Computed values

Q: What does DFT (r2SCAN) give for SrGaAs in Pnma, no. 62?
A: The compression modulus is 43 GPa.

Task: estimate the DFT (r2SCAN) result for double perovskite Sr2NdBiO6.
Answer: volume per atom 15.6 Å³ per atom
Experiment gives it a volume of 15.40 Å³/atom (diffraction).

Q: What does DFT (r2SCAN) give for U2NiC3 in Pnma, no. 62?
A: The heat of formation is -0.26 eV atom⁻¹.

Q: What does hybrid DFT (HSE06) give for GaSb24As7S48 in Cm, no. 8?
A: The calculated VBM–CBM gap is 1.93 eV.